Computed values

HSE06@PBE gives ordered In0.125Ga0.625Al0.25P [I-4] a calculated VBM–CBM gap of 2.28 eV.
PBEsol gives ordered InSnO3I0.5Br0.5 [Fmmm] a density ρ of 6.489 g/cc, a mean nearest-neighbour distance of 2.144 Å, a unit-cell parameter a of 7.333 Å, a cell length b of 8.136 Å, a lattice parameter c of 13.21 Å and a Br–neighbour distance averaged over the 4 closest atoms of 2.738 Å.
PBE+D4 gives the (11-20) surface of ordered Cd0.5Zn0.5O [P3m1] (slab thickness = 3.4 Å) an electron affinity of 4.38 eV.
PBE gives a (10-10) film of MgTe (film thickness ~7 Å) an electron affinity of 4.12 eV.
r2SCAN gives the (001) surface of HfTa2Si6 [C222] (6.6 Å film) a mean nearest-neighbour distance of 2.567 Å, a height difference between the highest and lowest nuclei in the film of 4.543 Å and a closest atom–atom distance of 2.536 Å.
HSE03 predicts that a neutral O vacancy (3-fold site) in YNbO4 [P2/c] (24-atom cell) has a calculated largest Eg near the Fermi energy of 3.249 eV and a calculated energy gap between occupied and unoccupied states of 1.300 eV. Measurements on undoped YNbO4 (C2/c) find an optical gap of 4.1 eV (absorbance spectrum).
PBEsol gives a sheet of Sn3SeS5 a ΔHf of -0.41 eV per atom.
PBE+D3 gives a sheet of γ-In2S3 [P-3m1] (3 ML) an ionisation energy of 6.71 eV.
LDA gives the (100) surface of ordered In0.4Al0.6As [Imm2] (slab thickness = 4.1 Å) (remark: doubtful: it includes the strain energy of another functional's geometry) a surface energy per unit area of 0.67 J m-2.
PBEsol predicts that Sb-site As in MgKSb [P63mc] (1 of 8 replaced) has a calculated largest Eg near the Fermi energy of 0.472 eV and a calculated energy gap between occupied and unoccupied states of 0.472 eV.
HSE06@PBE gives the (001) surface of Ta2O5 [C2/m] (slab thickness = 13.8 Å) a calculated VBM–CBM gap of 4.00 eV. In experiments on bulk Ta2O5 (Amm2), the band gap is 4.0 eV (powder, diffuse reflectance).
PBEsol predicts that the (11-20) surface of BaSi2 [P6/mmm] (slab thickness = 8.2 Å) has an E_vac − EF of 3.19 eV.